When Sn$_2$TaZr$_2$C$_2$ (space group R-3m) is calculated with r2SCAN, the magnetic moment is 0.0 μB/atom.
When a neutral Fe vacancy in Fe2VSi (space group Fm-3m) is calculated with r2SCAN with the RPA's correction, the RPA-corrected iron vacancy formation energy is 0.67 eV.
We ran HSE06 on VK$_2$SeO$_5$F (space group P2$_1$/c) and found that its calculated band gap E$_g$ is 4.7 eV.
When LaAg8Te6 (space group R-3) is calculated with r2SCAN+rVV10, the compression modulus is 33 GPa.
When CaIrO4 (space group P21) is calculated with r2SCAN, the volume is 12 Å3/atom.
We ran DD-r2SCANH with spin-orbit coupling on AlIn$_7$As$_8$ (space group F-43m) and found that its calculated band gap E$_g$ is 0.7 eV.
When α-AlLiO$_2$ is calculated with PBEsol, the heat of formation is -2.8 eV atom⁻¹. When AlLiO2 (P41212) is measured, the formation enthalpy is -1190 kJ/mol (298 K, Kubaschewski's thermochemical tables).
We ran r2SCAN+rVV10 on Na2C13(BH4) (space group P3) and found that its magnetic moment is 0.0 μB/atom.
We ran r2SCAN on Bi$_{13}$O$_{20}$ (space group I23) (remark: the magnetic order is undecided) and found that its magnetic moment is 0.0 μB/atom.
When WAl$_2$O$_6$ (space group P321) is calculated with r2SCAN, the heat of formation is -2.8 eV atom⁻¹.
When Cu$_3$LaBa$_2$O$_7$ (space group Pmmm) is calculated with r2SCAN, the largest atomic magnetic moment is 0.43 μ_B, the net magnetization is 0.00 T, the modulus of the electron spin polarization P(E$_F$) is 0.00 % and the energy gain of the FM state over the most stable alternative spin configuration is -28 meV per magnetic atom.
When Al4Cr5Se12 (space group P2/m) is calculated with r2SCAN+rVV10, the heat of formation is -0.9 eV atom⁻¹.
We ran r2SCAN on BPH (space group P3m1) and found that its heat of formation is -0.3 eV atom⁻¹.
When the (10-17) surface of Ac2SeS (space group R-3m) is calculated with r2SCAN, the surface formation energy is 0.8 J/m^2.
When CuPd$_2$Er$_5$ (space group I4/mcm) is calculated with r2SCAN (remark: 4f moments left out), the magnetic moment is 0.0 μB/atom.
We ran r2SCAN on RhNiO$_3$ (space group R3c) and found that its magnetic moment is 0.2 μB/atom.